- B11 ZrAg (P4/nmm): MS2 lattice parameter a 3.463 Å, cell length c 6.568 Å [experiment: a = 3.471, c = 6.603 Å (B11)]
- YbTe (Fm-3m): PBE+D3 formation enthalpy -1.56 eV/atom
- Pd2HfGa (Fm-3m): optB86b-vdW lattice parameter a 6.378 Å
- alpha-Ti (P63/mmc): B3LYP lattice parameter a 2.939 Å, cell length c 4.656 Å [experiment: a = 2.95, c = 4.683 Å (α, hcp)]
- KTiO(AsO4) (Pna21): LDA lattice parameter a 12.959 Å, cell parameter along the b axis 6.485 Å, cell length c 10.663 Å [experiment: a = 13.103, b = 6.558, c = 10.746 Å (293 K, diffraction, on the paper's own axes)]
- mohite (SnCu2S3): LDA lattice parameter a 6.526 Å, cell parameter along the b axis 11.296 Å, cell length c 6.546 Å, lattice angle β 109.68 deg [experiment: a = 6.65, b = 11.53, c = 6.66 Å (powder, on the paper's own axes)]
- alpha-W2YbKO8: LDA μ_spin(Yb) 0.84 μ_B
- MnPSe3 (R-3): vdW-DF3-opt2 lattice parameter a 6.335 Å, cell length c 19.611 Å [experiment: a = 6.387, c = 19.996 Å (rhombohedral layered van der Waals, hexagonal setting, diffraction)]
- red bronze KMo3O9 (C2/m), on the r2SCAN structure: G0W0 from PBE theoretical band-gap energy 1.32 eV
- CdP4 (P21/c): PBEsol atomic volume 20.1 Å³/atom [experiment: volume 20.67 Å³/atom (diffraction)]
- PtS (P42/mmc), on the r2SCAN structure: G0W0 from HSE06 theoretical band-gap energy 1.78 eV [experiment: band gap 0.64 eV (tetragonal, B17, polycrystal, thermal gap, p-type)]
- garnet-type Al2Co3Si3O12: PBE+D3 (remark: D3 may have made this false) lattice parameter a 11.473 Å [experiment: a = 11.459 Å (diffraction)]